Calculated properties

DFT (r2SCAN) run on CuCaO2 (space group No. 123) finished: mean atomic volume = 11.6 A^3/atom
DFT (PBE) run on NaCl-type SrSe, 2 GPa finished: mean atomic volume = 30.0 A^3/atom; vs experiment: SrSe (Fm-3m) at ambient pressure: volume 30.23 Å³/atom (diffraction)
DFT-LDA run on BaRh2 (space group Fd-3m) finished: mean atomic volume = 19.3 A^3/atom
DFT (r2SCAN) run on rutile RuO2, uniaxially strained by +2.25% along [110] finished: mean atomic volume = 10.5 A^3/atom; vs experiment: unstrained RuO2 (P42/mnm): volume 10.45 Å³/atom (diffraction)
PET-OMAD-S (machine-learned potential) run on VMo3N4 (space group P-6m2) finished: mean atomic volume = 9.5 A^3/atom
DFT (PBEsol) run on IrAl2 (space group No. 123) finished: mean atomic volume = 16.9 A^3/atom
DFT (PBEsol) run on Al5Nb3 (space group No. 123) finished: mean atomic volume = 16.1 A^3/atom
SevenNet-0 (machine-learned potential) run on L10 CdPd finished: mean atomic volume = 17.6 A^3/atom; vs experiment: volume 16.64 Å³/atom (diffraction)
DFT (r2SCAN) run on CaC2 (space group I4/mmm), +1.6% biaxial strain in the (100) plane finished: mean atomic volume = 16.4 A^3/atom; vs experiment: unstrained CaC2 (P-1): volume 16.32 Å³/atom (diffraction)
DFT (PBEsol) run on Rb3KCl4 (space group Pm-3m) finished: mean atomic volume = 34.0 A^3/atom
DFT (PBEsol) run on magnesite (MgCO3) (space group R-3c), at 9 GPa finished: mean atomic volume = 8.7 A^3/atom; vs experiment: MgCO3 (R-3c) at ambient pressure: volume 9.32 Å³/atom (diffraction)
optB88-vdW run on Cu3Au-type SnPt3, 12 GPa finished: mean atomic volume = 16.2 A^3/atom; vs experiment: SnPt3 (Pm-3m) at ambient pressure: volume 16.00 Å³/atom (diffraction)
DFT (PBEsol) run on quartz (SiO2) (space group No. 152), +1% equibiaxial strain in (0001) finished: mean atomic volume = 13.1 A^3/atom; vs experiment: unstrained SiO2 (P3221): volume 12.58 Å³/atom (298 K, diffraction)
DFT (PBEsol) run on Li8TeO3 (space group No. 221) finished: mean atomic volume = 11.4 A^3/atom
optB88-vdW run on ordered GaSb0.5P0.5 (space group No. 115) finished: mean atomic volume = 25.7 A^3/atom
DFT-LDA run on Al4P3N (space group No. 215) finished: mean atomic volume = 17.0 A^3/atom
PET-OMAD-S (machine-learned potential) run on TlBiSe2 (space group R-3m) finished: mean atomic volume = 28.6 A^3/atom
DFT (PBEsol) run on TiTaCu2 (space group Pmmm) finished: mean atomic volume = 14.1 A^3/atom
DFT (r2SCAN) run on Cu3Pt2 (space group No. 164) finished: mean atomic volume = 15.0 A^3/atom
EAM (force field) run on Al finished: mean atomic volume = 16.6 A^3/atom; vs experiment: volume 16.60 Å³/atom (diffraction)
DFT-LDA run on NiOsAl2 (space group P4/mmm) finished: mean atomic volume = 12.4 A^3/atom
DFT (PBEsol) run on BaCu2O2 (space group I4/mmm) finished: mean atomic volume = 13.4 A^3/atom; vs experiment: BaCu2O2 (I41/amd): volume 16.48 Å³/atom (diffraction)
PET-OMAD-S (machine-learned potential) run on delta-Ni2Al3 finished: mean atomic volume = 13.5 A^3/atom
DFT (PBEsol) run on TiNbCN (space group P3m1) finished: mean atomic volume = 10.5 A^3/atom